Calculated properties

Crystal & Space group & Case & Method & Remark & Result & experiment \\
\hline
ordered K$_{0.5}$Li$_{0.5}$TaO$_3$ & R3 & uniaxially strained by +2% along [0001] & PBE & - & theoretical smallest direct gap 2.875 eV & - \\
Ba$_2$ZrPbO$_6$ & P4/mmm & - & MACE-MPA-0 (machine-learned potential) & - & lowest optical phonon at the zone centre (negative if imaginary) -60.49 cm⁻¹ & - \\
MgAs2O6 & P42/mnm & - & PBEsol & - & lowest optical phonon at the zone centre (negative if imaginary) 94.08 cm⁻¹ & - \\
ordered Sn$_{0.375}$Si$_{0.625}$ & Cmm2 & uniaxially strained by -2% along [100] & PBEsol & - & longest distance from Si to its first shell of neighbours 2.583 Å; mean transverse strain 0.490 % & - \\
ZrTiSi2 & Pmm2 & - & PBE & - & lowest optical phonon at the zone centre (negative if imaginary) 49.35 cm⁻¹ & - \\
GeSi$_2$ & P$\bar{3}$m1 & ε$_{biax}$ = +2% in the (0001) plane, all other strains zero & GFN1-xTB (tight binding) & - & lowest optical phonon at the zone centre (negative if imaginary) 63.35 cm⁻¹ & - \\
BiNbO4 & P-4m2 & - & PBE & - & energy of formation -1.74 eV per atom & - \\
TiSSe & - & sheet & PBEsol & - & energy of formation -1.24 eV per atom & - \\
ReSSe & R3m & - & SCAN & doubtful: it includes the strain energy of another functional's geometry & energy of formation -0.15 eV per atom & - \\
ordered K$_{0.5}$Rb$_{0.5}$BiF$_4$ & P2/m & - & PBEsol & - & theoretical band gap 4.63 eV & - \\
AuCsBr2Cl & Cm, no. 8 & +1% biaxial strain in the (100) plane & PET-OMat-S+D3(BJ) (machine-learned potential) & - & volume 33.3 Å³ per atom & - \\
Fe3Al & Fm-3m & - & PBEsol & - & energy of formation -0.20 eV per atom & formation enthalpy -78 kJ/mol, or -0.202 eV/atom (assessed experimental data) \\
Ba$_2$PSbO$_6$ & Fm$\bar{3}$m & - & revPBE+D3(BJ) & - & theoretical band gap 1.94 eV & - \\
B2 LiAu & - & +2% (111) biaxial strain & AM05 & - & density of states within about 0.2 eV of the Fermi level 0.236 states/eV per atom; mean Fermi velocity 11.34 10⁵ m/s; energy relative to the unstrained cell 6.030 meV/atom; mean in-plane stress, positive in tension 3.063 GPa & - \\
In$_2$AlP$_3$ & P3m1 & - & r2SCAN+rVV10 & doubtful: it includes the strain energy of another functional's geometry & energy of formation -0.45 eV per atom & - \\
gamma-Ge$_3$N$_4$ & - & - & PBE & doubtful: the result may have an error that comes from the set-up or the analysis & mean electron mass 0.32 electron masses & - \\
LiFeNbO4 & Imma & +2.4% uniaxial strain along [100] & PBE & - & net moment 0.57 μB per atom & - \\
In2GaAl2P5 & Cm & +2.25% biaxial strain in the (100) plane & MACE-MPA-0 (machine-learned potential) & - & energy relative to the unstrained cell 10.69 meV/atom; mean in-plane stress, positive in tension 3.236 GPa & - \\
ZrTaNbN$_3$ & Imm2 & uniaxially strained by +1% along [100] & PET-OMat-S (machine-learned potential) & - & energy relative to the unstrained cell 0.815 meV/atom; uniaxial stress, positive in tension 2.349 GPa & - \\
K$_2$CuSbBr$_6$ & Fm$\bar{3}$m & - & PBEsol & - & theoretical band gap 0.16 eV & - \\
SnGeSi10 & Cm & - & PBE0@PBE & - & theoretical smallest direct gap 1.677 eV & - \\
InTe & C2/m & - & HSE06 & doubtful: the step to a band edge, which was taken from another method's bands, may not hold here & theoretical smallest direct gap 0.697 eV & InTe (tetragonal TlSe-type, I4/mcm): band gap 0.4 eV (77 K, scanning tunnelling spectroscopy) \\
ordered Al$_{0.75}$Ga$_{0.25}$P & P$\bar{4}$3m & - & revPBE+D3(BJ) & - & theoretical smallest direct gap 1.730 eV & - \\
In$_2$AlP$_2$As & P3m1 & - & r2SCAN & - & hole mass (harmonic mean over directions) 0.203 m_e; shear modulus (Hill average) 36.75 GPa; Young's modulus (Hill average) 93.88 GPa; elastic constant C11 125.0 GPa; elastic constant C12 45.07 GPa & - \\